First-principles data

Formula  Space group  System  Functional  Remark  Result  expt.
Hf₂N₂Se  P3̄m1  -  HSE06  -  calculated smallest direct gap 2.804 eV; median energy of the optical transitions 6.722 eV; energy relative to the P63/mmc structure 16.85 meV/atom  -
ZnMoSe4  P2/c  -  PET-OMAD-S (machine-learned potential)  without LO-TO splitting  top optical phonon 267 cm-1  -
YGa3Al2N6  C222  -  PBEsol  doubtful  hole mass (harmonic mean over directions) 2.210 m_e  -
WB₂  R3̄m  -  SCAN  -  density of states within about 0.2 eV of the Fermi level 0.286 states/eV per atom  -
IrCo2  P-3m1  +2.4% biaxial strain in the (0001) plane  PBEsol  -  net moment 0.00 μB/atom  -
Ag₂CdSnSTe₃  Cc  -  PET-OMAD-S (machine-learned potential)  -  shear modulus (Hill average) 13.22 GPa; Young's modulus (Hill average) 35.97 GPa; Poisson's ratio (Hill average) 0.360; longitudinal speed of sound in a polycrystal 3.201 km/s; transverse speed of sound in a polycrystal 1.497 km/s; elastic Debye temperature 160.9 K  -
Mg₂HgSe₂Te  Cm  -  PET-MAD-S 1.6 (machine-learned potential)  -  bulk modulus 43 GPa  -
Cd₂Sc₃AlO₈  R3̄m  -  SevenNet-l3i5 (machine-learned potential)  -  elastic constant C44 48.14 GPa; Poisson's ratio (Hill average) 0.329; longitudinal speed of sound in a polycrystal 6.711 km/s; transverse speed of sound in a polycrystal 3.391 km/s; elastic Debye temperature 484.6 K  -
P₂Te₂S  R3̄m  -  rev-vdW-DF2  -  energy of formation 0.06 eV/atom  -
ZrTi₃Se₁₂  Cm  -  r2SCAN+rVV10  -  calculated smallest direct gap 0.385 eV  -
Co₉AgCu₂  P1̄  -1% biaxial strain in the (001) plane  HSE06  -  calculated band gap 0.00 eV  -
Sn₅C  Fmmm  -  SG4  doubtful: it includes the strain energy of another functional's geometry  energy of formation 0.69 eV/atom  -
MnGaAl  P4₂/mmc  -  LDA  -  net moment 0.40 μB/atom  -
Li₂Ga₃AlIn₂  Immm  -  HSE06  -  lowest optical phonon at the zone centre (negative if imaginary) 37.22 cm⁻¹  -
Hf2GeSiO8  I-4  -  MS2  -  mean electron mass 1.40 m_e  -
ScVTa2O8  P2  -  LAK  -  net moment 0.17 μB/atom  -
C₆H₈F₄Hg₂N₂  P1̄  -  PET-MAD-S 1.6+D3(BJ) (machine-learned potential)  without LO-TO splitting  top optical phonon 3196 cm-1  -
Ca₄As₂HBr  R3̄m  R-3m order with 20% unlike pairs  r2SCAN  doubtful: the cell's symmetry or starting geometry may have kept it from a lower structure  energy relative to the R-3m order with 40% unlike pairs 249.4 meV/atom  -
Hf₅C₄N  Immm  -  PBEsol  -  density of states within about 0.2 eV of the Fermi level 0.152 states/eV per atom; shear modulus (Hill average) 203.2 GPa; Young's modulus (Hill average) 482.1 GPa; Poisson's ratio (Hill average) 0.186; longitudinal speed of sound in a polycrystal 6.337 km/s; transverse speed of sound in a polycrystal 3.936 km/s  -
BeZnSiGeAs₄  C2  C2 order  HSE06  -  energy of formation -0.27 eV/atom  -
Ti3MoRu3Co  P4mm  -  LDA  -  net moment 0.14 μB/atom  -
ScNbO₄  Cmmm  -1.6% uniaxial strain along [100]  HSE06  -  calculated band gap 3.73 eV  unstrained ScNbO4 (monoclinic wolframite-type, P2/c): band gap = 4.8 eV (powder, UV-vis diffuse reflectance)
AgCuHgGeSe4  Ama2  -2.4% uniaxial strain along [100]  r2SCAN  -  lattice constant a 8.437 Å; lattice constant b 8.263 Å; lattice constant c 11.52 Å; density 6.290 g/cm³; mean distance to the nearest neighbour 2.441 Å; shortest distance from Hg to its first shell of neighbours 2.567 Å  -
Sc2Mn2CSi2  C2/m  no spin  r2SCAN  -  volume 13.9 Å³/atom  -
RuGa2Al6  P-62m  -  r2SCAN+rVV10  -  density of states within about 0.2 eV of the Fermi level 0.246 states/eV per atom  -
cubic Mg₂Ge  -  -  rSCAN  -  volume 21.6 Å³/atom  -
SOCl₂  P2₁/c  at 2 GPa  r2SCAN+D3(BJ)  doubtful  mean electron mass 2.24 m_e  -
Ni₂PtAl₃  P3m1  -1% biaxial strain in the (10-10) plane  LDA  -  density of states within about 0.2 eV of the Fermi level 0.494 states/eV per atom  -
Rb₂CdTiO₄  I4̄  -  DD-r2SCANH  -  calculated smallest direct gap 6.409 eV  -
InN  P4₂/mnm  -0.5% biaxial strain in the (001) plane  TM  -  energy relative to the unstrained cell 0.438 meV/atom; mean in-plane stress, positive in tension -0.686 GPa  -
VPdGa  P6₃/mmc  -  PET-OMat-S (machine-learned potential)  not the ground state  elastic constant C44 36.35 GPa; Poisson's ratio (Hill average) 0.330; longitudinal speed of sound in a polycrystal 4.924 km/s; transverse speed of sound in a polycrystal 2.483 km/s; elastic Debye temperature 338.5 K  -
hcp Hf  P63/mmc  -  r2SCAN  doubtful  mean distance to the nearest neighbour 3.119 Å; mean distance from the Hf site to its 12 nearest neighbours 3.157 Å  -